Simulation summary

We ran PBEsol+DMFT on orthorhombic MgNi₅ intermetallic (Cmmm) and found that its calculated band gap is 0.00 eV.

We ran PBEsol+DMFT on tetragonal Ir₅CoAl₄ intermetallic (P4/mmm) and found that its calculated band gap is 0.00 eV.

We ran DFT-HSE06 on Y3Sc2SiTe5 (C2/m) and found that its calculated band gap is 0.00 eV.

When PtCu5 (Cmmm) (at 5 GPa) is calculated with WC, the calculated band gap is 0.00 eV.

When hexagonal C1 Mn1 N2 (P6₃/mmc) is calculated with DFT-HSE06 (remark: not the ground state), the calculated band gap is 2.58 eV. Measurements on C1 Mn1 N2 (R-3m) find a band gap of 3.4 eV (powder, 295 K, N K-edge X-ray emission and absorption).

When orthorhombic TiS₃ (titanium sulfide) (Cmcm) is calculated with GFN1-xTB (tight binding) (remark: doubtful: it relaxed to a cell whose proportions differ from the given one's by over 8%), the calculated band gap is 0.53 eV. Experiment gives TiS3 (P21/m) a band gap of 1.3 eV.

We ran DFT-r2SCAN on Cu2Co2Al7 (C2/m) and found that its calculated band gap is 0.00 eV.

When monoclinic Na2 O4 Sb1 Y1 (P2/m) is calculated with DFT-r2SCAN, the calculated band gap is 1.61 eV.

We ran DD-RSH-CAM on tetragonal KSrP (potassium strontium phosphide) (P4/nmm) and found that its calculated band gap is 1.99 eV.

We ran BLYP on trigonal Mg5 Se3 Te3 Zn1 (P3m1) (biaxially strained by +0.75% in the (112̄0) plane) and found that its calculated band gap is 1.49 eV.

We ran vdW-DF-C09 on rhombohedral Ti₃PtS₈ (titanium platinum sulfide) (R3̄m) (remark: doubtful: the gap is so narrow that the bands may be crossed or inverted) and found that its calculated band gap is 0.06 eV.

When trigonal NbWMoTe₆ (niobium tungsten molybdenum telluride) (P3m1) is calculated with r²SCAN+SOC, the calculated band gap is 0.00 eV.

When cubic ordered W₀.₀₆₂₅Mo₀.₉₃₇₅ (Pm3̄m) is calculated with HISS+SOC, the calculated band gap is 0.00 eV.

We ran DFT (LDA) on trigonal Hf3 S1 Se3 Te2 (P3m1) and found that its calculated band gap is 0.00 eV.

When orthorhombic CuZn₅ intermetallic (Cmmm) is calculated with SCAN+rVV10, the calculated band gap is 0.00 eV.

When Co2NiPd (P21/m) is calculated with HSE12s, the calculated band gap is 0.00 eV.